antiperovskite OSnSr3 (No. 221), uniaxial [110] strain of -3% | r2SCAN meta-GGA (remark: without LO-TO splitting) | highest Γ-point phonon frequency 277 cm-1
SiS2-type beryllium dibromide, -3.6% strain along the [001] axis, no transverse cell relaxation | PBE+D3(BJ) (remark: without LO-TO splitting) | highest Γ-point phonon frequency 606 cm-1; vs experiment: unstrained BeBr2 (Ibam): highest zone-centre phonon = 585 cm⁻¹ (powder, Raman spectroscopy)
ReLi2Cl6 (rhenium lithium chloride) (No. 148) | DFT-LDA (remark: not the ground state; without LO-TO splitting) | highest Γ-point phonon frequency 365 cm-1
cubic SrTiO3 (Pm-3m) | DFT-LDA (remark: without LO-TO splitting) | highest Γ-point phonon frequency 565 cm-1; vs experiment: highest zone-centre phonon = 546 cm⁻¹ (cubic perovskite, earlier experimental reports)
Al2As6Ga5Sb (No. 160) | SevenNet-0 (machine-learned potential) (remark: without LO-TO splitting) | highest Γ-point phonon frequency 330 cm-1
wurtzite GaSb (P63mc) | vdW-DF-cx (remark: without LO-TO splitting) | highest Γ-point phonon frequency 225 cm-1; vs experiment: GaSb (F-43m): highest zone-centre phonon = 226 cm⁻¹ (by Raman scattering, on a bulk sample)
Ge2HfO8Si (No. 2) | MACE-MPA-0 (machine-learned potential) (remark: without LO-TO splitting) | highest Γ-point phonon frequency 819 cm-1
YScGaN3 (P3m1) | PET-OMAD-S (machine-learned potential) (remark: without LO-TO splitting) | highest Γ-point phonon frequency 627 cm-1
RbCl (rubidium chloride) (No. 225), with the lattice vectors of CsCl | r2SCAN meta-GGA (remark: without LO-TO splitting) | highest Γ-point phonon frequency 72 cm-1; vs experiment: unstrained RbCl (NaCl structure, Fm-3m): zone-centre TO phonon = 124 cm⁻¹ (80 K, inelastic neutron scattering)
tetragonal silicon(IV) sulfide (No. 122), uniaxial [100] strain of -3% | DFT (PBE) (remark: without LO-TO splitting) | highest Γ-point phonon frequency 531 cm-1; vs experiment: unstrained SiS2 (bulk chain structure of edge-sharing tetrahedra, Ibam): highest zone-centre phonon = 630 cm⁻¹ (Raman)
Cd2MgS2Se (No. 156) | DFT-LDA (remark: without LO-TO splitting) | highest Γ-point phonon frequency 346 cm-1
ThGa2 intermetallic (No. 141) | r2SCAN meta-GGA (remark: without LO-TO splitting) | highest Γ-point phonon frequency 264 cm-1
CsNiCl3-type caesium cadmium bromide, uniaxial [0001] strain of -0.5% | DFT (PBEsol) (remark: without LO-TO splitting) | highest Γ-point phonon frequency 182 cm-1
GeSn5N8 (Pm) | PET-MAD-S 1.6 (machine-learned potential) (remark: without LO-TO splitting) | highest Γ-point phonon frequency 817 cm-1
CuPt-ordered AsGa2P (No. 160), -1% equibiaxial strain in (0001) | DFT (PBEsol) (remark: without LO-TO splitting) | highest Γ-point phonon frequency 353 cm-1
In2GaAlAs4 (indium gallium aluminum arsenide) (No. 25), with the lattice vectors of In2GaAlSb4 | PET-OMAD-S (machine-learned potential) (remark: without LO-TO splitting) | highest Γ-point phonon frequency 263 cm-1